First-principles data

At the r2SCAN+U level, BaMnF4 (space group Cmc21) shows a gap slope with pressure of 10.8 meV/GPa, a theoretical gap slope with log volume of -0.58 eV, a theoretical least direct gap slope with log volume of -0.55 eV, a log moment slope with log volume of 0.02 and a hydrostatic bulk modulus of 53.5 GPa.

According to r2SCAN+U, Ba3CoO4 (space group C2/c) has a gap slope with pressure of -14.0 meV/GPa, a theoretical gap slope with log volume of 1.07 eV, a theoretical least direct gap slope with log volume of 0.39 eV, a log moment slope with log volume of 0.08 and a hydrostatic bulk modulus of 76.0 GPa.

At the r2SCAN+U level, BaNiIrO6 (space group P312) shows a gap slope with pressure of -6.7 meV/GPa, a theoretical gap slope with log volume of 0.69 eV, a theoretical least direct gap slope with log volume of 0.60 eV, a log moment slope with log volume of 0.21 and a hydrostatic bulk modulus of 103 GPa.

At the r2SCAN+U+rVV10 level, KMo2O2Cl7 (space group C2/c) shows a gap slope with pressure of -87.9 meV/GPa, a theoretical gap slope with log volume of 1.22 eV, a theoretical least direct gap slope with log volume of 1.24 eV, a log moment slope with log volume of 0.04 and a hydrostatic bulk modulus of 13.8 GPa.

At the r2SCAN meta-GGA level, Ca2Ti2O5Se2 (space group C2/m) shows a gap slope with pressure of 114 meV/GPa, a theoretical gap slope with log volume of -9.44 eV, a theoretical least direct gap slope with log volume of -10.1 eV and a hydrostatic bulk modulus of 82.7 GPa.

As measured, SnO (P4/nmm) has a bulk modulus of 35 GPa (powder, energy-dispersive X-ray diffraction under pressure). According to r2SCAN meta-GGA, SnO (space group P212121) has a gap slope with pressure of -267 meV/GPa, a theoretical gap slope with log volume of 6.53 eV, a theoretical least direct gap slope with log volume of 6.53 eV and a hydrostatic bulk modulus of 24.5 GPa.

At the r2SCAN meta-GGA level, Sc3Al5O12 (space group Ia-3d) shows a gap slope with pressure of 12.0 meV/GPa, a theoretical gap slope with log volume of -2.33 eV and a hydrostatic bulk modulus of 194 GPa.

According to r2SCAN+U, kukharenkoite-(Ce) (Ba2Ce(CO3)3F) has a gap slope with pressure of -3.8 meV/GPa, a theoretical gap slope with log volume of 0.27 eV, a theoretical least direct gap slope with log volume of 0.28 eV, a log moment slope with log volume of 0.02 and a hydrostatic bulk modulus of 70.7 GPa.